Computed values

Within GGA-PBEsol, Sc₂SnSiO₇ (No. 8) is found to have a hole mass (harmonic mean over directions) of 2.119 m_e, a shear modulus (Hill average) of 49.96 GPa, a Young's modulus (Hill average) of 132.0 GPa, a Poisson's ratio (Hill average) of 0.321 and a longitudinal speed of sound in a polycrystal of 6.800 km/s.
Within rigid-ion Morse (force field), NiSnO₃ (No. 148) (-2.25% [11-20] uniaxial strain) is found to have a volume of 11.2 Å³/atom.
Within PET-OMat-S+D3(BJ) (machine-learned potential), Lu2IClBr4 (P1) is found to have a formation energy of -2.15 eV/atom.
Within OFR2, BaMgGa₃ (No. 119) is found to have a formation energy of -0.44 eV/atom.
Within HISS, B20 CoSi (+3% [111] uniaxial strain) is found to have a volume of 10.3 Å³/atom.
Au2CaSnS3Te (Cm) was studied in r²SCAN (remark: doubtful), where its hole mass (harmonic mean over directions) equals 0.605 m_e.
Within r²SCAN, MgSc2Ir (P4/mmm) (remark: doubtful) is found to have a mean Fermi velocity of 4.125 10⁵ m/s.
NaAcSbH (No. 187) (+2% axial strain along [0001] at fixed cross-section) was studied in r²SCAN (remark: without LO-TO splitting), where its highest zone-center phonon frequency equals 798 cm-1.
MgSc₂O (No. 160) was studied in MACE-MPA-0 (machine-learned potential), where its formation energy equals -1.52 eV/atom.
Hf₃S₅Se (No. 8) was studied in HSE06+D3(BJ), where its calculated smallest direct gap equals 1.549 eV and its hole mass (harmonic mean over directions) equals 0.530 m_e. Experiment gives Hf3S5Se (alloy, P-3m1) a band gap of 1.73 eV (300 K, optical absorption edge).
Within r²SCAN, RbLi7O4 (P-43m) is found to have a formation energy of -1.60 eV/atom.
Within r²SCAN, Be2ZnCd3Te6 (P1) is found to have a hole mass (harmonic mean over directions) of 0.324 m_e, a shear modulus (Hill average) of 22.13 GPa, a Young's modulus (Hill average) of 57.37 GPa, a highest zone-centre vibration of the computed cell of 439.5 cm⁻¹, an energy of mixing from BeCd2Te3 and BeZn2Te3 in the Cc structure of 4.525 meV/atom and a Poisson's ratio (Hill average) of 0.296.
Within GGA-PBEsol, Ca₂Hf₃O₈ (No. 12) (+2.25% shear, axes [100] and [010]) is found to have a static dielectric constant of 15.5.
Si₃GeSn₂ (No. 119) was studied in GLLB-SC, where its calculated smallest direct gap equals 0.573 eV.
InB₄P₅ (No. 160) was studied in r²SCAN, where its volume equals 14.3 Å³/atom.
Within r²SCAN+D4, Sr₂OPo (No. 129) is found to have a static dielectric constant of 12.8.